Calculated properties

formula, space group, theory, formation enthalpy [eV atom⁻¹], experimental value
ErAl2Si2, "P-3m1, No. 164", DFT-r2SCAN, -0.40, -
TaS2I2, C2/m, HSE06+D3, -0.69, -
LiAgI2, "I41/amd, No. 141", r2SCAN+rVV10, -0.80, -
BiTeCl (bismuth telluride chloride), "P63mc, No. 186", r2SCAN+rVV10, -0.72, "formation enthalpy -165.2 kJ/mol (298 K, from decomposition vapour pressure data)"
TiNI, R-3m, r2SCAN+D4, -1.28, -
InAlI4, "I-4, No. 82", r2SCAN+rVV10, -0.66, -
LuYO2Cl2, "P4mm, No. 99", r2SCAN+rVV10, -3.46, -
Ga2SeS2, "Imm2, No. 44", r2SCAN+rVV10, -0.76, -
TaOI2, "C2/m, No. 12", HSE06+D3, -1.37, -
PdTl2, "I4/mcm, No. 140", DFT-PBE, -0.13, -
In2Zr4N3, "P-3m1, No. 164", DFT-r2SCAN, -1.37, -
ZnSnF6 (zinc hexafluorostannate), "R-3, No. 148", DFT-r2SCAN, -2.69, -
ScNbO4 (scandium niobate), "P-421m, No. 113", DFT-r2SCAN, -3.33, -
HfSiS, "P4/nmm, No. 129", DFT-r2SCAN, -1.26, -
BaSe, Pm-3m, r2SCAN+rVV10, -2.24, BaSe (Fm-3m): formation enthalpy -89 kcal/mol (298.15 K)
NiHg, "Pm-3m, No. 221", DFT-PBE, 0.20, -